Calculated properties

Calculations on a freestanding sheet of GaBNP [C2/m] (thickness of 5 layers) with MS1 yield a calculated energy gap of 1.74 eV.
Calculations on CoLa2Ba [R-3m] with r2SCAN yield a calculated energy gap of 0.00 eV.
Calculations on AgSb [P21/m] with HSE06 yield a calculated energy gap of 0.00 eV.
Calculations on Au4PdCa5(110) [P4/mmm] (10.0 Å thin film) with HSE06 yield a calculated energy gap of 0.00 eV.
With HSE12, we obtain for Ag3Te2 [P-421m] a calculated energy gap of 0.00 eV.
Calculations on CdAg2SiS4 [Pmn21] with HSE06 yield a calculated energy gap of 2.24 eV. In the lab, it shows a band gap of 2.56 eV (powder, diffuse reflectance).
With HSE06, we obtain for Cu4Au4Ge(001) [I4/mmm] (5.7 Å thin film) a calculated energy gap of 0.00 eV.
With HISS+SOC, we obtain for a film with its surfaces parallel to the (101) planes of Sc2O (roughly 12 Å in thickness, outermost Sc sites occupied by Ga) a calculated energy gap of 0.00 eV.
With HISS, we obtain for AlGaS2Se(010) [Cm] (9.3 Å thin film) (remark: doubtful: the cells may differ in a second way, such as a distortion that only some of them made, so their differences needn't come from the stated change) a calculated energy gap of 3.70 eV.
With r2SCAN, we obtain for GaAg2SrGe(100) [I4mm] (6.7 Å thin film) a calculated energy gap of 0.00 eV.
Calculations on FeLa(11-20) [R-3m] (5.9 Å thin film) with HSEsol yield a calculated energy gap of 0.00 eV.
With HSE06, we obtain for WMo2Ru5 [Fmm2] a calculated energy gap of 0.00 eV.
Calculations on InSc2Y2N5 [C2] with OFR2 yield a calculated energy gap of 0.97 eV.
Calculations on Cd3ZnHf2Mg2 [Fmmm] with GAM yield a calculated energy gap of 0.00 eV.
With rVV10, we obtain for a film with its surfaces parallel to the (100) planes of ZnRhSr (~9 Å thick, indexed on the ordered crystal's axes, outermost Rh replaced by Co) a calculated energy gap of 0.00 eV.
Calculations on CuPdPtHf [I-4m2] with HSE06 yield a calculated energy gap of 0.00 eV.